Computed values

When Ba3GeS5 [Pnma, no. 62] is calculated with r²SCAN+rVV10, the formation energy is -1.90 eV per atom.
When LiIn [Fd-3m] is calculated with r²SCAN, the lattice constant a is 6.827 Å. Experimentally, it has a = 6.792 Å (Zintl phase).
When Os2La [P6_3/mmc, no. 194] is calculated with vdW-DF2, the lattice constant a is 5.516 Å and the lattice constant c is 9.610 Å. In experiments on it, a = 5.419, c = 9.083 Å (MgZn2 type (C14)).
We ran vdW-DF-cx on cubic lithium sulphide and found that its formation energy is -1.38 eV per atom. Experiment gives it a formation enthalpy of -441 kJ/mol (298 K).
We ran HSEsol on PrB6 [Pm-3m] and found that its lattice constant a is 4.114 Å. In experiments on it, a = 4.132 Å (polycrystal).
When boron carbide [Cm, no. 8] is calculated with optB86b-vdW (remark: in the model cell's axes, which needn't be the real crystal's), the elastic constant C11 is 494 GPa, the elastic constant C12 is 100 GPa, the elastic constant C13 is 93.9 GPa, the elastic constant C33 is 547 GPa, the elastic constant C44 is 201 GPa and the elastic constant C66 is 183 GPa.
We ran SCAN on alpha-TeO2 [P41212] and found that its volume is 14.8 Å³ per atom. In experiments on it, the volume is 14.66 Å³/atom (diffraction).
We ran PBEsol on Li2WO3(TeO3) [P21/c] and found that its formation energy is -1.93 eV per atom.
We ran PBE on chalcopyrite CdSiAs2 [I-42d] and found that its volume is 24.7 Å³ per atom.
We ran AM05 on Sc5Pb3 [P63/mcm] and found that its magnetic moment is 0.00 μB per atom.
We ran optB88-vdW on fluorite-type barium fluoride (remark: without LO-TO splitting) and found that its highest zone-center phonon is 245 cm⁻¹. In experiments on BaF2 (Fm-3m), the highest zone-centre phonon is 240.9 cm⁻¹ (fluorite, single crystal, 300 K, Raman spectroscopy).
When post-perovskite calcium iridate is calculated with BEEF-vdW (remark: in its own antiferromagnetic order), the magnetic moment is 0.00 μB per atom. As measured, it has a saturation moment per atom of 0.008 μB (polycrystal, 5 K, SQUID magnetometry).